Computed values

| Compound | Space group | Case | measured | Method | Result |
|---|---|---|---|---|---|
| CaGa2O4 | Pna21 | - | a = 10.189, b = 7.725, c = 9.032 Å (diffraction, on the paper's own axes) | DFT-r2SCAN | a-axis length 10.329 Å; b-axis length 7.727 Å; c 9.133 Å |
| rock-salt BaSe | Fm3̄m | structure from r2SCAN with the rVV10 vdW correction | smallest direct gap 3.66 eV (NaCl type, single crystal, 2 K, direct gap at X point) | HISS | calculated minimum direct band gap 3.35 eV |
| β-CdP₂ | P4₃2₁2 | - | CdP2 (tetragonal): electronic permittivity 8.1 (single crystal, in the basal plane, 300 K, infrared reflectivity oscillator fit) | DFT-r2SCAN | clamped-ion dielectric permittivity ε(∞) 8.81 |
| half-Heusler HfNiSn | F4̄3m | - | a = 6.083 Å (diffraction) | r2SCAN+D3 | a-axis length 6.050 Å |
| As2 Br3 Cd4 | Pa3̄ | - | - | r2SCAN+D3 | calculated bandgap energy 1.49 eV |
| chalcopyrite-type ZnGeP₂ | - | r2SCAN-optimized structure | smallest direct gap 2.34 eV (300 K, reflectance spectra) | G0W0@r2SCAN, plus r2SCAN's shift by spin-orbit coupling | calculated minimum direct band gap 2.09 eV |
| CeB6 | Pm-3m | - | ordered moment 0.7 μB (CaB6 type, for Ce, 1.3 K) | r2SCANh | Ce spin moment 1.05 μ_B |
| 2H-WSe₂ | - | - | - | r2SCANh | highest vibrational frequency at Γ including longitudinal-transverse optical splitting 315 cm-1 |